{"formula": "CuCaO2", "sg": "P4/mmm, no. 123", "case": "+1.5% uniaxial strain along [110], other dimensions held", "experiment": "unstrained CuCaO2 (P4/mmm): band gap = 1.5 eV", "xc": "r2SCAN meta-GGA", "calculated band gap [eV]": 0.0}
{"formula": "PbSnMg2S2Se2", "sg": "Cm, no. 8", "xc": "OFR2", "calculated band gap [eV]": 1.1}
{"formula": "GaLu3O6", "sg": "Cmc21, no. 36", "case": "at 12 GPa", "xc": "HSE06 hybrid DFT", "calculated band gap [eV]": 5.4}
{"formula": "BaY3Al8", "sg": "P3m1", "xc": "HISS+SOC", "calculated band gap [eV]": 0.0}
{"formula": "W2V2O11", "sg": "R-3m, no. 166", "xc": "HSE06+D3", "calculated band gap [eV]": 1.8}
{"formula": "CaAuCsTe2", "sg": "Cmme, no. 67", "xc": "HSE06 hybrid DFT", "calculated band gap [eV]": 2.6}
{"formula": "NbW", "sg": "P21/m, no. 11", "xc": "PBEsol+DMFT", "calculated band gap [eV]": 0.0}
{"formula": "stannite-type SnZnAg2S4", "case": "+0.5% biaxial strain in the (110) plane", "xc": "GLLB-SC", "calculated band gap [eV]": 1.3}
{"formula": "PtVHf2", "sg": "P4/mmm, no. 123", "xc": "HSE06 hybrid DFT", "calculated band gap [eV]": 0.0}
{"formula": "AlPdCaSi2", "sg": "I-4m2, no. 119", "xc": "r2SCAN meta-GGA", "calculated band gap [eV]": 0.0}
{"formula": "black P", "sg": "Cmce", "case": "+1.5% shear strain between [100] and [001]", "experiment": "unstrained P (black phosphorus (orthorhombic, layered), Cmce): band gap = 0.28 eV (12 K, FTIR reflectivity)", "xc": "r2SCAN+rVV10", "calculated band gap [eV]": 0.0}
{"formula": "ZnCaOS", "sg": "P63mc, no. 186", "experiment": "optical gap = 4.5 eV (the peak of the host exciton's band, not its onset, at 10 K, by luminescence excitation spectroscopy, on a powder)", "xc": "DD-PBE0+SOC", "calculated band gap [eV]": 4.5}
{"formula": "GeSiO4", "sg": "Cmmm", "case": "-1% biaxial strain in the (001) plane", "xc": "r2SCAN meta-GGA", "calculated band gap [eV]": 4.1}
{"formula": "Sr2BaO3", "sg": "P-3m1, no. 164", "xc": "LDA (VWN)", "calculated band gap [eV]": 2.7}
{"formula": "HgMg3Te4", "sg": "P-43m, no. 215", "xc": "DD-RSH-CAM", "calculated band gap [eV]": 2.3}
{"formula": "AlGa5In2N8", "sg": "P3m1, no. 156", "xc": "HISS+SOC", "calculated band gap [eV]": 2.1}
{"formula": "Sn3S2Se4", "sg": "P-3m1, no. 164", "case": "+3% biaxial strain in the (0001) plane", "xc": "mTASK", "calculated band gap [eV]": 1.7}
{"formula": "Rh3V2Nb", "sg": "P4/mmm, no. 123", "xc": "HSE06 hybrid DFT", "calculated band gap [eV]": 0.0}
{"formula": "NiZrTi2", "sg": "P4/mmm, no. 123", "xc": "HISS", "calculated band gap [eV]": 0.0}
{"formula": "BiAlCdSe", "sg": "R3m, no. 160", "xc": "M06-2X", "calculated band gap [eV]": 2.2}
{"formula": "TiW2Si2C5", "sg": "R3m, no. 160", "case": "+3% uniaxial strain along [0001], other dimensions held", "xc": "HSE12s+SOC", "calculated band gap [eV]": 0.0}
{"formula": "Sn3Si5", "sg": "R3m, no. 160", "case": "at 4 GPa", "xc": "HSEsol", "calculated band gap [eV]": 0.6}
{"formula": "Na3Fr2Br5", "sg": "C2/m, no. 12", "xc": "r2SCAN+D3(BJ)-ATM", "calculated band gap [eV]": 4.4}
{"formula": "PtCoBaP2", "sg": "I-4m2, no. 119", "case": "on the lattice of BaCoNiP2", "xc": "r2SCAN+rVV10", "calculated band gap [eV]": 0.0}